DFT results

D019 MoCo3 (P6_3/mmc)
functional: MACE-MPA-0 (machine-learned potential)
cell volume per atom: 12 Å³/atom
lab value: volume = 11.69 Å³/atom (diffraction)

Ti2Te2P (R-3m)
functional: rev-vdW-DF2
D(E) averaged from about 0.2 eV below to about 0.2 eV above E_F: 0.465 states/eV per atom

CoCu2 (P-3m1)
functional: revPBE
cell volume per atom: 12 Å³/atom

ZrSnGeSiO8 (Imm2)
functional: DFT (r2SCAN)
remark: doubtful: the cell and its end members may not have kept one structure
E_mix (ref. Sn2GeSiO8 and Zr2GeSiO8, both Imm2): 10.51 meV atom⁻¹

Ca2TiSnO6 (R3)
functional: DFT (PBEsol)
CBM effective mass: 1.02 m_e

Li3SbO4 (I4/mmm), (100) surface, 10.4 Å film
functional: PBE+D3(BJ)
remark: doubtful: it includes the strain energy of another functional's geometry
surface energy σ: 1.0 J m⁻²

GeSi2 (P-3m1), Ga_Ge center, biaxially strained by +1% in the (0001) plane ({111} in cubic notation), substituted fraction 1/8
functional: DFT (PBEsol)
energy of substitution: 0.5 eV

GeBi2Te4 (R3m), 2D sheet, 1L
functional: DFT (r2SCAN)
remark: doubtful
electron affinity χ: 4.8 eV

MnFe2Co2Ni7 (Pmmm)
functional: DFT (r2SCAN)
D(E) averaged from about 0.4 eV below to about 0.4 eV above E_F: 0.573 states/eV per atom
spin polarization near the Fermi level: -47.53 %
maximum local spin moment: 3.547 μB

BiSb3Se2Te4, v_Te^{0} center (site 1 of 4) in a sheet, 20-site supercell
functional: HSE06@PBE
IP: 4.8 eV

SrB6 (Pm-3m), (110) slab, 5.9 Å thick layer
functional: DFT (PBEsol)
mean NN distance: 1.852 Å
slab thickness between the outermost nuclei: 4.634 Å
minimum nearest-neighbour distance: 1.631 Å

CuO (P42/mmc), (101) surface, 7.7 Å film
functional: DFT (PBE)
surface energy σ: 0.6 J m⁻²

ZrGeTe4 (Cmc2_1), (110) slab, 7.7 Å thick layer
functional: PBE0@PBE
electron affinity χ: 3.7 eV

rock-salt MgSe (Fm-3m), (001) slab, 10.9 Å thick layer
functional: DFT-LDA
surface energy σ: 0.5 J m⁻²

Heusler LiPd2Ge
functional: AM05
D(E) averaged from about 0.4 eV below to about 0.4 eV above E_F: 0.449 states/eV per atom

Pt5PdSi3 (C2)
functional: DFT (PBE)
minimum nearest-neighbour distance: 2.480 Å

Mg4AlSb (R-3m)
functional: PET-MAD-S 1.6 (machine-learned potential)
formation energy per atom: -0.2 eV atom⁻¹

Pd2Si (P31m), Ge_Si center (site 2 of 2), site fraction 1/9
functional: DFT (PBE)
lattice parameter a: 6.535 Å
cell length c: 3.550 Å
mean distance between the dopant and its 9 nearest neighbours: 2.548 Å
relative variation of the volume per atom: 0.882 %

NaCuO2 (C2/m)
functional: DFT (r2SCAN)
cell volume per atom: 11 Å³/atom
lab value: volume = 11.45 Å³/atom (diffraction)

1T-SnSe2 (P-3m1), 2D sheet, 1L
functional: PBE+D3
calculated minimum vertical band gap: 1.109 eV
lab value: bulk SnSe2 (P-3m1): smallest direct gap = 1.62 eV (optical measurement)

ScIn3Te4, (100) thin film, ~8 Å thick
functional: hybrid DFT (HSE06)
calculated band gap E_g: 0.9 eV

Sc3AlN4 (C2/m), (010) slab, 7.7 Å thick layer
functional: BLYP
calculated band gap E_g: 0.6 eV

NbPS (Immm)
functional: DFT-LDA
calculated band gap E_g: 0.0 eV
lab value: band gap = 0 eV (a metal, no gap)

HfTiC2 (R-3m)
functional: DFT (PBEsol)
D(E) averaged from about 0.4 eV below to about 0.4 eV above E_F: 0.159 states/eV per atom

TiIn (P-6m2)
functional: DFT (r2SCAN)
remark: doubtful: it includes the strain energy of another functional's geometry
formation energy per atom: -0.1 eV atom⁻¹

MnVO4 (Cmcm)
functional: DFT (r2SCAN)
D(E) averaged from about 0.4 eV below to about 0.4 eV above E_F: 0.318 states/eV per atom
spin polarization near the Fermi level: 84.13 %
maximum local spin moment: 3.449 μB

Fe2GeSi (P2_1), (001) slab, 9.2 Å thick layer
functional: DFT (PBE)
D(E) averaged from about 0.2 eV below to about 0.2 eV above E_F: 0.798 states/eV per atom
spin polarization near the Fermi level: -48.04 %
maximum local spin moment: 2.128 μB

ZrO2 (P42/nmc), (100) surface, 7.1 Å film
functional: PET-OMat-S+D3(BJ) (machine-learned potential)
surface energy σ: 1.3 J m⁻²
lab value: ZrO2 (tetragonal, P42/nmc): mean surface energy = 0.9 J/m² (powder, nanostructure, surface enthalpy, nanocrystalline, area from XRD crystallite size, oxide melt solution calorimetry)

sulvanite-type Cu3TaSe4 (P-43m)
functional: DFT (r2SCAN)
formation energy per atom: -0.6 eV atom⁻¹

GeSiO4 (I4_1md), v_Ge^{0} center, 48-atom simulation cell, with respect to the elemental phases
functional: DFT (PBEsol)
formation energy E_f: 11.4 eV

PdAu (R-3m)
functional: SevenNet-0 (machine-learned potential)
cell volume per atom: 17 Å³/atom

Ge9Si (I-4m2)
functional: optB88-vdW
calculated E_LUMO − E_HOMO: 0.124 eV